Calculated properties

HfNb2TiO8 [Pm], P = 4 GPa by GGA-PBEsol => density of states within about 0.4 eV of the Fermi level 0.445 states/eV per atom
Rh2Al5 [P6_3/mmc] by PW91 => density of states within about 0.4 eV of the Fermi level 0.173 states/eV per atom
HfTiTa2Nb2C6 [P3m1], +2.4% axial strain in the [0001] direction by r²SCAN+SOC => density of states within about 0.4 eV of the Fermi level 0.294 states/eV per atom
ZrTa8AlC6 [P-6m2] by GGA-PBE => density of states within about 0.4 eV of the Fermi level 0.379 states/eV per atom
TiIr3O8 [C2/m] by vdW-DF => density of states within about 0.4 eV of the Fermi level 0.442 states/eV per atom
HfCo6Ge6 [P6/mmm], +2.4% biaxial (0001) strain at constant perpendicular cell length by GGA-PBE => density of states within about 0.4 eV of the Fermi level 0.729 states/eV per atom
Mo6SbS8 [R-3] by GGA-PBEsol => density of states within about 0.4 eV of the Fermi level 0.388 states/eV per atom
MnBi (manganese bismuth) [P6_3/mmc], ISPIN = 1 by GGA-PBEsol => density of states within about 0.4 eV of the Fermi level 1.255 states/eV per atom
Fe2AsBr [P-6m2], ISPIN = 1 by revTPSS => density of states within about 0.4 eV of the Fermi level 1.438 states/eV per atom
Mn2AlB2 MAB phase [Cmmm], spins alternating (001) planes by GGA-PBE => density of states within about 0.4 eV of the Fermi level 0.493 states/eV per atom, largest spin moment on one atom 0.747 μB, energy relative to the ferromagnetic start -22.11 meV per Mn atom [experiment: Mn2AlB2 (Cmmm): ordered moment = 0.71 μB (for Mn, 1.6 K, neutron powder diffraction)]
KMnP2S7 [C2] by GGA-PBE => density of states within about 0.4 eV of the Fermi level 0.174 states/eV per atom, largest spin moment on one atom 3.462 μB
Sn5Cd3O8 [Cm], using the Sn5Ge3O8 cell parameters by LDA => density of states within about 0.4 eV of the Fermi level 0.208 states/eV per atom
HfZrV2W2 [Pmma] by r²SCAN => density of states within about 0.4 eV of the Fermi level 0.960 states/eV per atom
Nb2CN [Cmmm] by PW91 => density of states within about 0.4 eV of the Fermi level 0.399 states/eV per atom
Ti3Si3C5 [Cm] by GGA-PBEsol => density of states within about 0.4 eV of the Fermi level 0.250 states/eV per atom
Ta2WC3 [C2/m], P = 15 GPa by r²SCAN => density of states within about 0.4 eV of the Fermi level 0.335 states/eV per atom
Hf5ZrN6 [P2/m], -1% uniaxial strain along [010] by GGA-PBEsol => density of states within about 0.4 eV of the Fermi level 0.288 states/eV per atom, energy relative to the unstrained cell 1.340 meV/atom, uniaxial stress, positive in tension -3.669 GPa
NaTe2O6 [Fd-3m] by r²SCAN => density of states within about 0.4 eV of the Fermi level 0.061 states/eV per atom
HfV4Si3 [I4/mcm] by rVV10 => density of states within about 0.4 eV of the Fermi level 0.816 states/eV per atom
MnS2 (manganese disulfide) [Pa-3] by AM05 => density of states within about 0.4 eV of the Fermi level 0.718 states/eV per atom, spin polarisation near the Fermi level -93.83 %, largest spin moment on one atom 1.069 μB [experiment: MnS2 (pyrite, Pa-3): ordered moment = 5 μB (for Mn)]
infinite-layer SrFeO2 [P4/mmm], spins alternating (001) planes by GGA-PBE => density of states within about 0.4 eV of the Fermi level 0.493 states/eV per atom, largest spin moment on one atom 2.927 μB, energy relative to the ferromagnetic start 87.23 meV per Fe atom [experiment: SrFeO2 (P4/mmm): ordered moment = 3.6 μB (for Fe, 10 K, neutron powder diffraction)]
ordered PtGe0.375Si0.625 [Pm], +1% axial strain in the [100] direction by r²SCAN => density of states within about 0.4 eV of the Fermi level 0.256 states/eV per atom, energy relative to the unstrained cell 0.971 meV/atom, uniaxial stress, positive in tension 1.623 GPa
V2CoNiSi8 [R3m], (0001) in-plane biaxial strain of -1% by GGA-PBEsol => density of states within about 0.4 eV of the Fermi level 0.441 states/eV per atom
CsNaOs4O12 [I-4m2] by GGA-PBEsol => density of states within about 0.4 eV of the Fermi level 0.536 states/eV per atom
WGeSi [Amm2] by r²SCAN (remark: doubtful) => density of states within about 0.4 eV of the Fermi level 0.144 states/eV per atom
WRuIr2O8 [Pmmm], (001) in-plane biaxial strain of -4.5% by LAK => density of states within about 0.4 eV of the Fermi level 0.404 states/eV per atom
HfMoO4 [Pc] by GGA-PBE => density of states within about 0.4 eV of the Fermi level 0.421 states/eV per atom
AgCu4As3S4 [Pm], P = 4 GPa by PBE+D3(BJ) => density of states within about 0.4 eV of the Fermi level 0.280 states/eV per atom
InAl5N5Sb [P3m1], +2% biaxial (0001) strain at constant perpendicular cell length by PBE+D3(BJ) => density of states within about 0.4 eV of the Fermi level 0.137 states/eV per atom
E-phase TiNiSi by GGA-PBE => density of states within about 0.4 eV of the Fermi level 0.524 states/eV per atom
Ta3AlC2 [P6_3/mmc] by revTPSS => density of states within about 0.4 eV of the Fermi level 0.187 states/eV per atom
HfTaV4N6 [P3m1] by LDA => density of states within about 0.4 eV of the Fermi level 0.668 states/eV per atom